Calculations on the rhombohedral Ru2NiCu(11-20) surface [No. 166] (slab thickness = 3.9 Å) with PBEsol yield a work function Φ of 4.53 eV.
With PBEsol, we obtain for a two-dimensional structure of HfSeTe a work function Φ of 4.84 eV.
With PBEsol, we obtain for the tetragonal TiMoN(110) surface [No. 109] (slab thickness = 5.9 Å) a work function Φ of 3.60 eV.
Calculations on a (110) film of MnCo2Si (about 8 Å thick) with PBEsol yield a work function Φ of 4.90 eV.
Calculations on the EuGe2-type strontium digermanide(11-20) surface (slab thickness = 8.2 Å) with LDA yield a work function Φ of 3.73 eV.
Calculations on the trigonal PtAu2Cu9(0001) surface [No. 164] (slab thickness = 12.8 Å) with PBE yield a work function Φ of 4.85 eV.
Calculations on the (010) surface of AgInSn [Amm2] (6.9 Å film) with r²SCAN yield a work function Φ of 4.14 eV.
Calculations on the (0001) surface of hcp Co [P63/mmc] (10.1 Å film) with LDA yield a work function Φ of 5.00 eV. In experiments on it, the work function is 5.2 eV (single crystal, (0001) face, angle-resolved photoemission).
Calculations on the half-Heusler TiFeSb(110) surface (slab thickness = 4.2 Å) with BLYP yield a work function Φ of 3.45 eV.
Calculations on the (111) surface of CuAl3 [Pm-3m] (6.7 Å film) with PBEsol (remark: doubtful) yield a work function Φ of 4.14 eV.
With PBE+D2, we obtain for a sheet of MoTe2 [P21/m] (2 layers) a work function Φ of 4.42 eV. Experimentally, MoTe2 (1T' (monoclinic), P21/m) has a work function of 4.5 eV (film, UPS).
Calculations on the CrSi2-type tantalum digermanide(0001) surface (slab thickness = 6.7 Å) with PBEsol yield a work function Φ of 4.38 eV.
Calculations on the orthorhombic LaFe2AsN(100) surface [No. 63] (slab thickness = 5.8 Å) with BLYP (remark: doubtful) yield a work function Φ of 3.06 eV.
Calculations on the (11-20) surface of Hf2CoCuGe2 [R3m] (6.2 Å film) with PBEsol yield a work function Φ of 4.33 eV.
With PBEsol, we obtain for the (100) surface of LiFeP [P4/nmm] (5.5 Å film) (remark: doubtful) a work function Φ of 4.35 eV.
Calculations on the (110) surface of Nb2WMo2 [C2/m] (8.5 Å film) with r²SCAN yield a work function Φ of 4.16 eV.
Calculations on the rhombohedral dibarium nitride(10-11) surface [No. 166] (slab thickness = 10.1 Å) with PBEsol yield a work function Φ of 2.07 eV.
Calculations on the trigonal Pt2Al3(10-10) surface [No. 164] (slab thickness = 10.9 Å) with PBEsol yield a work function Φ of 4.75 eV.
Calculations on a two-dimensional structure of 2H-niobium disulfide (thickness 1 layer) with PBE+D3(BJ) yield a work function Φ of 6.07 eV.
Calculations on the tetragonal iridium oxide(100) surface [No. 136] (slab thickness = 4.5 Å) with PBE yield a work function Φ of 6.00 eV.
Calculations on the alpha-titanium(11-20) surface (slab thickness = 7.2 Å) with LDA yield a work function Φ of 2.73 eV. In the lab, Ti (P63/mmc) shows a work function of 4.3 eV.
Calculations on the tetragonal CaPd2As2(100) surface [No. 139] (slab thickness = 6.5 Å) with revPBE yield a work function Φ of 3.70 eV.
Calculations on a slab model of the (001) surface of FeMoSi2 (around 9 Å in thickness, indices relative to the ordered structure's axes, outermost Mo exchanged for Cr) with r²SCAN (remark: doubtful) yield a work function Φ of 4.09 eV.
With LDA, we obtain for a two-dimensional structure of 2H-WSSe [No. 186] (layer count 4) (remark: doubtful) a work function Φ of 3.57 eV.